First-principles data

Compound	Space group	Case	Theory	Remark	Result	measured
NbV₂Ge	Ama2, #40	-	PBEsol	-	V/N 14.3 A^3/atom	-
Pd₅Al₃	Cmmm, #65	-	mBEEF	doubtful: it includes the strain energy of another functional's geometry	ΔE_f -0.98 eV/atom	-
Rb₃NiO₂	P4₂/mnm, #136	-	r²SCAN	-	a-axis lattice constant 6.305 Å; length of lattice vector c 7.260 Å; theoretical density 3.994 g cm⁻³; mean nearest-neighbor separation 2.301 Å; shortest center-to-vertex distance in the O coordination polyhedron 1.761 Å; largest O–ligand distance in the first coordination shell 1.761 Å	-
LaLu₂NbO₇	Cmcm, #63	-	MACE-MPA-0 (machine-learned potential)	-	ΔE_f -3.51 eV/atom	-
CeRhNiSnSb	P4/nmm, #129	-	PBEsol	-	spin polarisation of the electronic states near the Fermi level 60.48 %; highest spin magnetic moment among all atomic sites 0.397 μB	-
TiRuSi	Pnma	-2% uniaxial strain along [010]	r²SCAN+D3(BJ)	doubtful: the average over energy may be far from the value at the Fermi level itself, and can even change the other way	density of states within about 0.4 eV of the Fermi energy 0.482 states/eV per atom	-
ordered InP₀.₅Sb₀.₅	P4̄m2, #115	under 1.5 GPa pressure	HSE06	-	calculated energy gap 0.00 eV	-
In₄S₃Se₂Te	Cm, #8	-	MVS	-	calculated energy gap 0.00 eV	-
CoGe₂	Cmce, #64	+4.5% (100) biaxial strain	r²SCAN	-	a-axis lattice constant 10.45 Å; unit-cell parameter b 5.851 Å; length of lattice vector c 5.854 Å; theoretical density 7.581 g cm⁻³; mean nearest-neighbor separation 2.495 Å; shortest center-to-vertex distance in the Co coordination polyhedron 2.472 Å	unstrained CoGe2 (face-centered orthorhombic): density = 7.5 g/cm³
PbB2Se4	I422	-	AM05	doubtful	hole effective mass (harmonic mean over directions) 0.414 m0	-
Mg2ZnSe2Te	I-4m2	-	PBEsol	without LO-TO splitting	highest optical phonon frequency at Γ 318 cm-1	-
Cs₂CrClBr₅	I4mm, #107	+1.2% (001) biaxial strain	PET-OMat-S (machine-learned potential)	-	strain energy 0.220 meV atom⁻¹; average of the two in-plane principal stresses (tension taken as positive) 0.074 GPa	-
Ca₂HgO₃	Immm, #71	-	LDA	-	Voigt–Reuss–Hill shear modulus 40.54 GPa; Young's modulus E in the Hill approximation 110.1 GPa; Poisson's ratio from the Hill-averaged bulk and shear moduli 0.358; speed of sound (longitudinal, polycrystalline) 5.191 km s⁻¹; polycrystalline transverse sound velocity 2.441 km s⁻¹	-
LaCoPtSi2	P4/nmm	spins alternating (100) planes	PBEsol	doubtful	total magnetic moment per atom 0.00 μ_B/atom	-
InAlSbAs	Pmm2, #25	-	PBEsol	-	lowest q = 0 optical phonon frequency ν_opt (minus sign if imaginary) 53.51 cm-1	-
Mg₂CuAlS₄	I4̄2m, #121	cell parameters taken from Mg₂CuAlSe₄	r²SCAN	-	elastic stiffness coefficient c33 63.38 GPa; elastic stiffness coefficient c44 27.33 GPa; Poisson's ratio from the Hill-averaged bulk and shear moduli 0.234; speed of sound (longitudinal, polycrystalline) 5.115 km s⁻¹; polycrystalline transverse sound velocity 3.014 km s⁻¹; Debye characteristic temperature from elastic data 345.5 K	-
C₂H₄N₄	P2₁/c, #14	under 1 GPa pressure	HSE06+D3(BJ)	-	V/N 9.9 A^3/atom	C2H4N4 (P21/c) at ambient pressure: volume = 10.23 Å³/atom (200 K, diffraction)
HfZrV2N4	R3m	-	PBEsol	-	V/N 10.0 A^3/atom	-
ordered Mg₀.₂Hg₀.₈S	P3m1, #156	-2% axial strain in the [11̄00] direction	r²SCAN	-	V/N 25.3 A^3/atom	-
VPt₃	Pmmn, #59	-	r²SCAN	-	ΔE_f -0.49 eV/atom	VPt3 (I4/mmm): formation enthalpy = -110 kJ/mol (direct synthesis calorimetry at 1473 K)
TiNbN₂	P4/mmm, #123	-0.8% (001) biaxial strain	LAK	-	calculated energy gap 0.00 eV	-
Ge₃Si₆C	Imm2, #44	-	PET-OMAD-S (machine-learned potential)	-	Debye characteristic temperature from elastic data 486.9 K	-
BaPbSc4O8	F-43m	-	evGW0@r²SCAN	-	calculated energy gap 4.32 eV	-
γ''-NbNi₃	I4/mmm, #139	under uniaxial strain of +2% in the [001] direction, other dimensions fixed	PBEsol	-	density of states within about 0.2 eV of the Fermi energy 0.420 states/eV per atom; average v_F 4.002 10⁵ m/s; strain energy 4.510 meV atom⁻¹; σ_uniaxial (tensile > 0) 6.490 GPa	-
LaYAl₂O₆	Imm2, #44	under 6 GPa pressure	HSE06@PBE	-	calculated lowest direct bandgap 5.987 eV	-
MgCd3O4	Cmmm	Immm order	HSE06	-	V/N 12.2 A^3/atom	-
HfTiNi2Si2	R3m	-0.5% biaxial strain in the (0001) plane	HSE06	-	electron band mass 0.57 m0	-
ZrTi3C2Se2	P3m1	-	PET-OMat-S (machine-learned potential)	-	elastic stiffness coefficient c44 125.5 GPa; Poisson's ratio from the Hill-averaged bulk and shear moduli 0.206; speed of sound (longitudinal, polycrystalline) 7.071 km s⁻¹; polycrystalline transverse sound velocity 4.301 km s⁻¹; Debye characteristic temperature from elastic data 583.0 K	-
La2PtPd	Pmc21	-	PBEsol	-	ΔE_f -0.95 eV/atom	-
Pt₂PdMn₃	P3m1, #156	spin-unpolarized	HSE06	-	V/N 13.2 A^3/atom	-
C₄H₂₀Cl₆Ir₂O₆	P1̄, #2	+1.6% (001) biaxial strain	r²SCAN+D3(BJ)-ATM	doubtful	hole effective mass (harmonic mean over directions) 7.177 m0	-
CaInZnSi₂	I4̄m2, #119	-	RPA@r²SCAN	-	ΔE_f -0.05 eV/atom	-